First-principles data

ordered ZnSe₀.₅Te₀.₅ in P-4m2, biaxial ε_∥ = +0.5%, (100) plane by PBE0 → theoretical E_gap 2.59 eV [expt.: unstrained ZnSe0.5Te0.5 (alloy, F-43m): band gap 2.12 eV]
O₅RuW in Amm2, biaxial ε_∥ = +0.75%, (010) plane by PBEsol → theoretical E_gap 0.00 eV
O₂Si in C222₁, +3% strain along [001], no Poisson relaxation by GW (G₀W₀@PBE) → theoretical lowest direct bandgap 8.747 eV [expt.: unstrained O2Si (P42/mnm): optical gap 8.75 eV (single crystal, 290 K, optical absorption threshold)]
C₆Ta₂Ti₂VZr in P3m1, biaxial ε_∥ = -3%, (0001) plane by LDA (VWN) (remark: doubtful: it includes the strain energy of another functional's geometry) → total energy per atom referenced to zero strain 19.17 meV atom⁻¹